Simulation summary

We ran LDA on tetragonal Ti-Ag compound Ti₃Ag (P4/mmm) and found that its average DOS within approximately ±0.2 eV of the Fermi level is 1.071 states/eV per atom and its average Fermi velocity is 1.947 10⁵ m/s.
When rhombohedral K₂RbYI₆ (potassium rubidium yttrium iodide) (R3) is calculated with GGA-PBEsol, the minimum optical phonon frequency ω_min at the Γ point (imaginary modes negative) is 25.29 1/cm, the one-third of the trace of the high-frequency dielectric tensor is 3.186, the zero-frequency electronic refractive index (directional average) is 1.785 and the birefringence Δn (ne − no) is 0.009.
We ran r²SCAN on orthorhombic SrZnO₂ (strontium zinc oxide) (Cmcm) and found that its volume is 14 Å³/atom. Measurements on SrZnO2 (Pnma) find a volume of 13.90 Å³/atom (diffraction).
We ran PET-OMat-S (machine-learned potential) on tetragonal Sr-Ag-Sn compound SrAgSn₃ (I4mm) and found that its volume is 29 Å³/atom.
We ran GGA-PBEsol on hexagonal Ba-Cu-Au compound Ba₂CuAu (P6₃/mmc) (uniaxial strain ∥ [11̄00]: -0.75%) and found that its average DOS within approximately ±0.2 eV of the Fermi level is 0.659 states/eV per atom, its ΔE vs. the undeformed cell is 0.253 meV/atom and its uniaxial stress (tension positive) is -0.288 GPa.
When hexagonal Ag-Cu-In compound Ag₂Cu₃In (P6̄2m) is calculated with PET-MAD-S 1.6 (machine-learned potential) (remark: without LO-TO splitting), the top zone-centre optical mode is 203 1/cm.
When rhombohedral AuInTe₂ (gold indium telluride) (R3m) is calculated with PBEsol+D3(BJ), the average DOS within approximately ±0.2 eV of the Fermi level is 0.219 states/eV per atom and the average Fermi velocity is 4.706 10⁵ m/s.
We ran rigid-ion Morse (force field) on orthorhombic SrZn₂O₃ (strontium zinc oxide) (Immm) (remark: without LO-TO splitting) and found that its top zone-centre optical mode is 643 1/cm.
We ran r²SCAN on orthorhombic Cu₂AgAsTe₄ (Pmn2₁) and found that its formation energy is 0.0 eV atom⁻¹.
When orthorhombic Li₂Sr₂AsPO₈ (Amm2) is calculated with GGA-PBEsol, the minimum optical phonon frequency ω_min at the Γ point (imaginary modes negative) is -108.1 1/cm, the one-third of the trace of the high-frequency dielectric tensor is 2.893 and the zero-frequency electronic refractive index (directional average) is 1.701.
When CsK2Tl2H5 (C2/m) is calculated with r²SCAN, the volume is 23 Å³/atom.
We ran r²SCAN+D4 on tetragonal NaZn₂AlO₄ (sodium zinc aluminum oxide) (I4̄2m) and found that its formation energy is -2.3 eV atom⁻¹.
When rhombohedral Ga₂InB₂Sb₅ (R3m) is calculated with WC, the calculated Eg is 0.0 eV.
When eta-AuSn4 (Ccce) (+1.6% uniaxial strain along [001]) is calculated with r²SCAN (remark: without LO-TO splitting), the top zone-centre optical mode is 133 1/cm.
We ran HISS on Fe2P-type Pd₂Ge (+3% biaxial strain parallel to (0001), zero out-of-plane strain) and found that its average DOS within approximately ±0.2 eV of the Fermi level is 0.186 states/eV per atom, its ΔE vs. the undeformed cell is 30.17 meV/atom and its average in-plane stress (tensile positive) is 9.948 GPa.
We ran GGA-PBEsol on trigonal HfNbN₂ (hafnium niobium nitride) (P3̄m1) (superlattice period 2 + 2) and found that its intrinsic resistivity at 300 K is 52 μΩ cm.
When NiPtSb2 (P-3m1) is calculated with SevenNet-0 (machine-learned potential) (remark: without LO-TO splitting), the top zone-centre optical mode is 179 1/cm.
We ran HSE on monoclinic Au₂AgLiNa₂C₆ (C2) and found that its bulk elastic modulus is 37 GPa.
We ran r²SCAN on hexagonal NbTiSi (niobium titanium silicide) (P6̄2m) (remark: doubtful) and found that its 300 K lattice-scattering resistivity in the basal plane is 93.66 μΩ cm, its c-axis ρe-ph at 300 K is 127.3 μΩ cm, its electron-phonon coupling strength λ is 0.388 and its electron mean free path λ (300 K) is 2.815 nm.
We ran GGA-PBEsol on tetragonal MnRe₃Ga₄Si₄ (manganese rhenium gallium silicide) (I4mm) and found that its Voigt–Reuss–Hill shear modulus is 150.0 GPa, its isotropic Young's modulus in the Voigt–Reuss–Hill (VRH) scheme is 362.5 GPa, its frequency of the highest optical mode at Γ in the computed cell is 444.0 1/cm, its mixing enthalpy with respect to P4/nmm ReGaSi and P4/nmm MnGaSi is 17.04 meV/atom, its Poisson's ratio (Voigt–Reuss–Hill average) is 0.209 and its longitudinal sound speed in the polycrystalline material is 6.224 km/s.
We ran HSE on tetragonal MgZnS₂ (magnesium zinc sulfide) (I4̄2d) (remark: doubtful: it includes the strain energy of another functional's geometry) and found that its energy relative to the R3m phase is -4.93 meV/atom.
When orthorhombic Al₂GaB₂N₅ (Imm2) is calculated with DSH, the calculated Eg is 4.7 eV.
When tetragonal CuHg₂GaSe₄ (copper mercury gallium selenide) (I4̄2m) is calculated with HISS+SOC, the calculated Eg is 0.9 eV.
We ran HSE on chalcopyrite CdSiP₂ (uniaxial strain ∥ [100]: +1.5%) (remark: without LO-TO splitting) and found that its top zone-centre optical mode is 489 1/cm.
When hexagonal Ba-Cu-Al compound BaCu₂Al (P6₃/mmc) is calculated with GGA-PBEsol, the minimum optical phonon frequency ω_min at the Γ point (imaginary modes negative) is 31.90 1/cm, the 300 K lattice-scattering resistivity in the basal plane is 16.07 μΩ cm, the c-axis ρe-ph at 300 K is 88.11 μΩ cm, the electron-phonon coupling strength λ is 0.412 and the electron mean free path λ (300 K) is 6.666 nm.
When InGaAlAs3 (P3m1) is calculated with HSE, the calculated Eg is 1.0 eV.
When monoclinic LiNbF₆ (lithium niobium fluoride) (C2/m) is calculated with HSE06+BSE, the binding energy E_bind of the lowest momentum-direct exciton is 3.815 eV, the lowest optically allowed excitonic transition energy is 4.832 eV and the refractive index at 589 nm including excitonic effects is 1.562.
We ran r²SCAN on hexagonal Hf₂GeN (P6₃/mmc) (under biaxial strain of +1.2% in the (0001) plane) and found that its average DOS within approximately ±0.2 eV of the Fermi level is 0.357 states/eV per atom and its average in-plane stress (tensile positive) is 2.499 GPa.
When Nb3Mo2Ru (P4/mmm) is calculated with GGA-PBEsol, the product of resistivity and electron mean free path in the ab plane is 7.339 10⁻¹⁶ Ω m², the ρ0λ along c is 10.13 10⁻¹⁶ Ω m², the Poisson's ratio (Voigt–Reuss–Hill average) is 0.348, the longitudinal sound speed in the polycrystalline material is 5.944 km/s, the transverse wave speed cT in a polycrystalline solid is 2.869 km/s and the Debye temperature ΘD from the average sound velocity is 380.7 K.
We ran r²SCAN+SOC on tetragonal Y-Sc-Au compound Y₃ScAu₄ (P4/mmm) and found that its volume is 22 Å³/atom.
When Mg2ScZrAu2Ag2 (P-4m2) is calculated with r²SCAN, the intrinsic resistivity at 300 K is 28 μΩ cm.
We ran GGA-PBEsol on trigonal ScK₂CsP₂O₈ (P3̄m1) (uniaxial strain ∥ [112̄0]: -1.2%) and found that its total (electronic + ionic) dielectric constant is 10.